Computed values

* ordered Al0.5Ga1.5O3 (R3, #146): DFT (LDA) computed E_g 3.46 eV [measured: Al0.5Ga1.5O3 (alloy, monoclinic beta, C2/m): band gap 5.15 eV (film, XPS energy loss onset)]
* Ag2Si2Sr (I4/mmm, #139), P = 3 GPa: DFT-PBEsol computed E_g 0.00 eV
* ordered WSe0.5Te1.5 (P3m1, #156), -3% strain applied along the [1-100] axis: HSE06@PBE computed E_g 1.14 eV
* LiTaRu2 (Fm-3m): DFT-PBEsol computed E_g 0.00 eV